Computed values

* GaBAs2 (space group #160), neutral As antisite on the B site (AsB), vs. pure elements, 28 atoms/cell: DFT-LDA (remark: doubtful: it includes the strain energy of another functional's geometry) formation energy 0.15 eV
* HfZr2N3 (100) (space group #11), 11.2 Å thick layer: GGA-PBE density of states within about 0.2 eV of the Fermi level 0.377 states/eV per atom
* HfZrN2 (space group #129), Cl incorporated on the N sublattice (ClN) (next to 5 Hf and 1 Zr), 1 out of 16: GGA-PBE (remark: doubtful: it includes the strain energy of another functional's geometry) substitution energy 4.81 eV
* ZrWC2, film with its surfaces parallel to the (11-20) planes, thickness ≈ 9 Å, indices referred to the ordered cell, Mo substituted for the outermost W: r²SCAN work function 3.67 eV
* GeSc2Te4 (100) (space group #119), 8.7 Å thick layer: HSE electron affinity 3.82 eV
* ScGaO3 (space group #155): revPBE (remark: doubtful) hole mass (harmonic mean over directions) 1.469 m_e
* Si (space group Ia-3), (001) surface, 6.7 Å film, hydrogen-capped: DFT-LDA electron affinity 3.62 eV
* TiWC2 (space group #166): PET-OMat-S (machine-learned potential) formation energy -0.45 eV/atom
* Cd2HgS2Te (space group #156), Cl incorporated on the S sublattice (ClS) (next to 3 Cd and 1 Hg), 1 out of 8: r²SCAN computed gap between filled and empty levels 0.000 eV
* diamond-cubic Ge (space group Fd-3m): CHGNet 0.3.0 (machine-learned potential) volume 23.9 Å³/atom; vs measured: volume = 22.64 Å³/atom (298 K, diffraction)
* In4GaAlAs6 (space group P1), neutral In vacancy (site 3 of 4), 24-atom cell, from the pure elements: PBE+rVV10L (remark: doubtful: it includes the strain energy of another functional's geometry) formation energy 2.29 eV
* 1T-SnSSe, two-dimensional (2D) nanosheet, layer count 2: PBE+rVV10L (remark: doubtful) electron affinity 5.57 eV